At the MACE-MPA-0 (machine-learned potential) level, AuGaS2 (space group I-42d) shows a volume per atom of 22 Å³ per atom.
In experiments on LiH2N (I-4), the volume is 8.15 Å³/atom (diffraction). According to SevenNet-l3i5+D3(BJ) (machine-learned potential), LiH2N (space group P-421m) has a volume per atom of 7 Å³ per atom.
At the DFT-LDA level, D03 AlCu3 (-1% uniaxial strain along [001]) shows a volume per atom of 12 Å³ per atom.
According to DFT-LDA, Ga2O4Zn spinel has a volume per atom of 10 Å³ per atom.
According to GGA-PBEsol, Ba2O6SrW (space group Fm-3m) has a volume per atom of 16 Å³ per atom.
According to r2SCAN meta-GGA, Ge2W (space group I4/mmm) (-0.75% uniaxial strain along [100]) has a volume per atom of 15 Å³ per atom.
At the GGA-PBEsol level, CaCu2S4Si (space group I-42m) shows a volume per atom of 19 Å³ per atom.
At the r2SCAN meta-GGA level, AlAu2MgZn (space group P3m1) shows a volume per atom of 18 Å³ per atom.
At the r2SCAN+D3(BJ) level, NbS2 (space group R-3m) shows a volume per atom of 20 Å³ per atom.
Measurements on unstrained NbO (Pm-3m) find a volume of 12.44 Å³/atom (diffraction). At the OFR2 level, NbO (space group Pm-3m) (+1% uniaxial strain along [111]) shows a volume per atom of 12 Å³ per atom.
According to SevenNet-0 (machine-learned potential), ordered In0.25Al0.75P0.5Sb0.5 (space group Cm) has a volume per atom of 26 Å³ per atom.
When unstrained HgS (P3221) is measured, the volume is 23.55 Å³/atom (diffraction). According to r2SCAN+D3(BJ), cinnabar (HgS) (+0.8% biaxial strain in the (11-20) plane) has a volume per atom of 24 Å³ per atom.
According to optPBE-vdW, CsNaMg2As2 (space group P4mm) has a volume per atom of 29 Å³ per atom.
According to DFT-LDA, C2N2 (space group Pbca) (at 4 GPa) has a volume per atom of 11 Å³ per atom.
At the SevenNet-l3i5 (machine-learned potential) level, CoLa3Sn (space group Pm-3m) (+0.8% biaxial strain in the (111) plane) shows a volume per atom of 31 Å³ per atom.
In the lab, Sb2Se2Te (R3m) shows a volume of 28.79 Å³/atom (diffraction). According to r2SCAN+D3(BJ), Sb2Se2Te (space group R-3m) has a volume per atom of 29 Å³ per atom.